DFT results

In<sub>3</sub>Ga<sub>4</sub>As<sub>7</sub> (R3m) by HISS -> calculated smallest direct gap 0.844 eV
alpha-TiAu by DFT (LDA) (remark: without LO-TO splitting) -> top optical phonon 294 cm⁻¹
NiO (R-3m) by PBEsol+SOC -> net moment 0.00 μB per atom
Pt<sub>4</sub>AlGa<sub>3</sub>Ge<sub>4</sub> (P-43m), ε = +2% along [001], all other strain components zero by DFT-r2SCAN -> calculated band gap 0.00 eV
Pd2Cu2Zn (I4/mmm) by DFT-HSE06 -> energy of formation -0.41 eV per atom
niobium dioxide (Cm) by DFT-r2SCAN -> density of states within about 0.4 eV of the Fermi level 0.438 states/eV per atom
tellurium dioxide (Fdd2), +1% isotropic strain within the (001) plane by r2SCAN+rVV10 -> volume 15.5 Å³ per atom [experimental value: unstrained TeO2 (P41212): volume 14.70 Å³/atom (diffraction)]
AlZn<sub>3</sub> (R-3m) by DFT-PBEsol -> density of states within about 0.2 eV of the Fermi level 0.287 states/eV per atom, mean Fermi velocity 13.71 10⁵ m/s, shear modulus (Hill average) 15.80 GPa, Young's modulus (Hill average) 44.64 GPa, Poisson's ratio (Hill average) 0.413, longitudinal speed of sound in a polycrystal 4.117 km/s
Nb<sub>2</sub>In (I4/mmm) by WC -> density of states within about 0.2 eV of the Fermi level 0.899 states/eV per atom, mean Fermi velocity 3.239 10⁵ m/s
Mg<sub>3</sub>ZnO (Pm-3m) by DFT-r2SCAN -> lowest optical phonon at the zone centre (negative if imaginary) 154.2 cm⁻¹
beryllium sulfide (P4/nmm) by PET-OMAD-S+D3(BJ) (machine-learned potential) -> volume 14.6 Å³ per atom
CsLiHgTe2 (I-4m2) by DFT-r2SCAN -> volume 34.4 Å³ per atom
Ba<sub>2</sub>ZnO<sub>3</sub> (Immm) by DFT-r2SCAN -> energy of formation -2.33 eV per atom
MgInAlTe4 (I-4) by PBEsol+D3 -> mean electron mass 0.38 electron masses
HfZrSe<sub>2</sub>Te<sub>2</sub> (Cm), -3% isotropic strain within the (100) plane by r2SCAN+D3(BJ)-ATM -> volume 27.1 Å³ per atom
Ru<sub>2</sub>NiAl<sub>3</sub> (P-3m1) by DFT-r2SCAN -> density of states within about 0.2 eV of the Fermi level 0.218 states/eV per atom